* ReAlPb (P4/nmm): r²SCAN density of states within about 0.2 eV of the Fermi level 0.561 states/eV per atom
* Hf4N4At3Br (Fmm2): rVV10 mean electron effective mass 0.43 m_e
* zinc-blende GaSb (F-43m), +4.5% shear strain between [110] and [001]: BLYP (remark: without LO-TO splitting) highest zone-center phonon frequency 197 cm-1; vs experiment: unstrained GaSb (zinc blende, F-43m): highest zone-centre phonon = 225.6 cm⁻¹ (Raman scattering)
* Sr4CdHgAs4 (Cm): HISS calculated band gap 1.13 eV